Calculated properties

| Crystal | Symmetry | Case | Method | Average volume per atom [Å³/atom] | measured |
|---|---|---|---|---|---|
| Co3NiSi8 | C2/m | +1% uniaxial strain along [100] | DFT (PBE) | 13.0 | - |
| BiRbO$_2$ | R$\bar{3}$m | - | DFT (PBEsol) | 18.3 | - |
| rutile hafnium oxide | - | rutile-type starting structure | DFT (PBEsol) | 12.3 | HfO2 (P21/c): volume = 11.53 Å³/atom (diffraction) |
| SnZnCs$_2$I$_6$ | P4/m | - | PET-OMat-S (machine-learned potential) | 44.0 | - |
| ZnBeSeTe | P3m1 | (0001) biaxial strain, ε = -1.5% | MACE-MPA-0 (machine-learned potential) | 22.8 | - |
| ordered WSe$_{1.5}$S$_{0.5}$ | Cm | - | r2SCAN+rVV10 | 20.1 | - |
| Ge$_3$C | P$\bar{4}$m2 | - | PET-OMAD-S (machine-learned potential) | 16.7 | - |
| In$_3$BP$_4$ | R3m | - | DFT (PBEsol) | 21.9 | - |
| NaLi3H8N4 | C2 | at 1.5 GPa | PET-MAD-S 1.6+D3(BJ) (machine-learned potential) | 8.1 | - |
| AlGa$_2$P$_3$ | R3 | - | DFT (PBE) | 20.9 | - |
| TiSi$_6$C$_7$ | R3m | ε_[0001] = +0.75%, uniaxial | PET-OMat-S (machine-learned potential) | 10.9 | - |
| ordered Mg$_{0.5}$Zn$_{0.5}$Te | R3m | - | r2SCAN meta-GGA | 31.1 | - |
| CdCoB$_2$ | Amm2 | under an applied pressure of 7.5 GPa | DFT (PBEsol) | 10.2 | - |
| Ga$_2$Y | P6/mmm | - | DFT-LDA | 19.6 | volume = 21.05 Å³/atom (diffraction) |
| ordered K$_{0.5}$Li$_{0.5}$Te | P6$_3$/mmc | - | MACE-MPA-0 (machine-learned potential) | 36.3 | - |
| orthorhombic CoMnSi | - | - | DFT (PBE) | 11.9 | volume = 12.27 Å³/atom (diffraction) |
| elpasolite dipotassium sodium hexafluoroaluminate | - | - | DFT (PBE) | 14.1 | volume = 13.36 Å³/atom (diffraction) |
| Ti2S | P-3m1 | - | SevenNet-0 (machine-learned potential) | 16.3 | Ti2S (Pnnm): volume = 14.72 Å³/atom (diffraction) |
| nevskite (BiSe) | P-3m1 | - | GFN1-xTB (tight binding) | 26.7 | BiSe (Fm-3m): volume = 26.87 Å³/atom (diffraction) |
| AlGa$_5$P$_6$ | R3 | - | PET-OMat-S (machine-learned potential) | 20.9 | - |
| HgCaAsI | Pmm2 | - | DFT (PBEsol) | 38.5 | - |
| Ru4Ir | Cm | +1.5% uniaxial strain along [010] | MACE-MPA-0 (machine-learned potential) | 14.1 | - |
| Fe7Ru | P-6m2 | - | rev-vdW-DF2 | 10.5 | - |
| ramsdellite manganese dioxide | Pnma | - | SevenNet-l3i5 (machine-learned potential) | 10.6 | volume = 9.85 Å³/atom (diffraction) |